According to SCAN, ordered Sn₀.₅Ge₀.₅Se (Pmn2₁) (under biaxial strain of +1.6% in the (010) plane) has a hole eff. mass (directional harmonic avg.) of 0.257 m_0.
At the rigid-ion Morse (force field) level, ZrTiO4 (I-4m2) (-3% uniaxial strain along [001]) (remark: without LO-TO splitting) shows an ω_max(Γ) of 933 cm^-1. Experimentally, unstrained ZrTiO4 (alloy, Pbcn) has a highest zone-centre phonon of 799 cm⁻¹ (Raman spectroscopy).
According to rev-vdW-DF2, MoSeTe (P6̄m2) (under biaxial strain of -2% in the (0001) plane) has a computed Eg^dir of 0.818 eV.
According to GGA-PBEsol, lithium indate (I4₁/amd) (+2.4% equibiaxial strain in (001), other strain components zero) (remark: without LO-TO splitting) has an ω_max(Γ) of 486 cm^-1.
According to PBE+D3(BJ), AsNbSe₂Te₂ (P6̄m2) has a density of states within about 0.2 eV of the Fermi energy of 0.712 states/eV per atom.
At the GGA-PBEsol level, Heusler AuAgZn₂ shows a density of states within about 0.2 eV of the Fermi energy of 0.235 states/eV per atom, a Fermi-surface average of vF of 14.30 10⁵ m/s, a shear modulus (VRH average) of 26.31 GPa, a Hill Young's modulus EH of 73.95 GPa, a single-crystal elastic constant C11 of 137.6 GPa and a single-crystal elastic constant C12 of 126.9 GPa.
According to LDA, ordered Mg₀.₅Zn₀.₅O (R3̄m) has a D_calc of 5.519 g/cc, a ⟨dNN⟩ of 2.085 angstrom, an a of 2.967 angstrom, a lattice parameter c of 14.41 angstrom and a shortest Zn nearest-neighbor distance of 2.107 angstrom.
At the GGA-PBE level, ordered Sn₀.₅Si₀.₅O₂ (P3̄m1) (remark: doubtful) shows a heat of formation of -1.84 eV atom⁻¹.
At the MACE-MPA-0 (machine-learned potential) level, NiPt (R3̄m) (+1.2% uniaxial deformation along [0001]) shows an energy relative to the unstrained structure of 1.625 meV/atom and a uniaxial tensile stress (negative in compression) of 3.136 GPa.
At the LDA level, InB3N4 (C2/m) shows a density of states within about 0.4 eV of the Fermi energy of 0.119 states/eV per atom.
At the LDA level, CaScNH₂ (P6̄m2) (remark: doubtful: it includes the strain energy of another functional's geometry) shows a heat of formation of -0.63 eV atom⁻¹.
According to GGA-PBE, TiTaAl₂ (P4/mmm) (remark: doubtful) has a Fermi-surface average of vF of 3.927 10⁵ m/s.